First-principles data

Compound  Symmetry  System  Method  Remark  Result  lab value
SrCaAu2Sb2  Cm  -  PET-OMAD-S (machine-learned potential)  -  atomic volume 26.4 Å3/atom  -
cubic PdNiCa2  Fm-3m, No. 225  lattice fixed to that of Ca2PtPd  WC  doubtful  magnetic moment per atom 0.00 Bohr magnetons per atom  -
tetragonal Au6PdAg  I4/mmm, No. 139  -  DFT-PBEsol  -  VRH shear modulus G 29.67 GPa; VRH Young's modulus 84.17 GPa; elastic stiffness c11 194.7 GPa; elastic stiffness c12 157.2 GPa; elastic stiffness c13 162.1 GPa; elastic stiffness c33 192.4 GPa  -
trigonal ZrAgSe2  P-3m1, No. 164  -  DFT-r2SCAN  -  atomic volume 21.7 Å3/atom  -
monoclinic RhCoTa  C2/m, No. 12  under biaxial strain of -1.5% in the (001) plane, other dimensions fixed  DFT-PBEsol  without LO-TO splitting  ω_max(Γ) 267 cm⁻¹  -
Sc2C3N6  C2/m  -  DFT-PBEsol  -  transverse wave speed cT in a polycrystalline solid 4.407 km s⁻¹; Debye characteristic temperature from elastic data 664.4 K  -
InGaSb2  P-4m2  -  DFT-r2SCAN  -  atomic volume 31.9 Å3/atom  -
rhombohedral BiBa2I  R-3m, No. 166  -  DFT-PBEsol  -  Debye characteristic temperature from elastic data 136.4 K  -
Hf3Au6Zn2Ga  Immm  on the lattice of Hf3Rh6Zn2Ga  DFT-r2SCAN  without LO-TO splitting  ω_max(Γ) 211 cm⁻¹  -
tetragonal K2SeCl4  I4/mmm, No. 139  -  AFQMC  -  E_coh 2.810 eV atom⁻¹  -
rhombohedral AlIn2ScN4  R3m, No. 160  -  DFT (LDA)  -  atomic volume 11.0 Å3/atom  -
tetragonal K2TeBr4I2  I4/m, No. 87  -  mTASK  -  electron effective mass 0.88 m₀  -
trigonal AlBP2  P3m1, No. 156  at p = 6 GPa  HSE12  -  calculated energy band gap 1.19 eV  -
FrCs3Pt2H4  Amm2  -  DFT-r2SCAN  -  electron effective mass 0.65 m₀  -
bromellite (BeO)  -  +5.4% shear deformation between [11-20] and [0001]  DFT-HSE06  -  calculated energy band gap 9.37 eV  unstrained BeO (wurtzite, P63mc): band gap = 10.6 eV
tetragonal BeNaAs  P4/nmm, No. 129  -  PET-OMat-S (machine-learned potential)  without LO-TO splitting  ω_max(Γ) 512 cm⁻¹  -